Simulation summary

TaPt5 (C2/m), ε_biax = -3% in the (001) plane by MACE-MPA-0 (machine-learned potential) → V/N 15.5 Å3/atom
InGa2AlSb4 (R3m) by GAM → V/N 33.1 Å3/atom
MgIrCu2 (P4/mmm) by PET-OMat-S (machine-learned potential) → V/N 13.6 Å3/atom
Bi2TeO6 (Ccce) by rMS-RPBEl → V/N 14.9 Å3/atom
Sc2HfCu2 (P-3m1) by SCAN → V/N 18.9 Å3/atom
V2GaC (R3m) by PBEsol → V/N 11.6 Å3/atom
Zn5Se2Te3 (R3m) by PET-OMAD-S+D3(BJ) (machine-learned potential) → V/N 24.8 Å3/atom
pyrite-type MgSe2 (Pa-3) by PBEsol → V/N 22.1 Å3/atom
CaInAlTe4 (P4/nbm) by r2SCAN → V/N 33.9 Å3/atom
Hf3ZrO8 (P-4m2), -2.25% biaxial strain in the (100) plane by PBEsol → V/N 10.7 Å3/atom
Mg3CdO4 (Cmmm), P = 10 GPa by BEEF-vdW → V/N 10.2 Å3/atom
Mo4STe7 (P3m1) by rVV10 → V/N 25.4 Å3/atom
KHS (P21/m), +2.4% biaxial strain in the (001) plane by BEEF-vdW → V/N 25.8 Å3/atom
SOCl2 (P21/m) by rVV10 → V/N 23.4 Å3/atom
SrAgIBr5 (P1) by LDA → V/N 31.2 Å3/atom
Ag3SbO4 (P-43n), -1% [110] uniaxial strain by HSE12 → V/N 15.7 Å3/atom
CeLiGe (P63/mmc) by HISS (remark: doubtful: the run may have ended in a false, metastable or unconverged electronic or spin state) → V/N 21.5 Å3/atom
Zr2CrN (R-3m) by r2SCAN+rVV10 → V/N 16.6 Å3/atom
ZrTa2Rh9 (P-3m1), +2% [11-20] uniaxial strain by HSE03 → V/N 14.6 Å3/atom
Ba3La4O9 (R3) by PBEsol → V/N 19.2 Å3/atom
MgHfN2 (R-3m), -1.5% uniaxial strain along [0001] by PBEsol → V/N 11.0 Å3/atom
CsLiCdS2 (I-4m2) by PET-OMat-S (machine-learned potential) → V/N 26.7 Å3/atom
MgSrF2 (R-3m) by HSE06 → V/N 19.3 Å3/atom
CsAgTe (P63/mmc) by r2SCAN → V/N 37.8 Å3/atom
SrCaZn2Sn2 (P3m1) by r2SCAN (remark: doubtful: it relaxed to a cell whose proportions differ from the given one's by over 8%) → V/N 26.6 Å3/atom
VCu2Pd (I4/mmm) by SevenNet-0 (machine-learned potential) → V/N 12.9 Å3/atom
HfTiMnNi (P4mm) by AM05 → V/N 14.1 Å3/atom
MgHgO2 (R-3m), P = 8 GPa by r2SCAN → V/N 12.5 Å3/atom
W2Ti (Cmmm) by PBEsol → V/N 15.5 Å3/atom
Ti2NbNi (P4/mmm) by PBEsol → V/N 14.9 Å3/atom
CuIn (P6/mmm) by optB86b-vdW → V/N 18.6 Å3/atom
TiSe2 (P63mc), +0.8% biaxial strain in the (0001) plane by HSE06+D3(BJ) → V/N 20.8 Å3/atom; vs expt.: unstrained TiSe2 (P-3m1): volume = 21.80 Å³/atom (diffraction)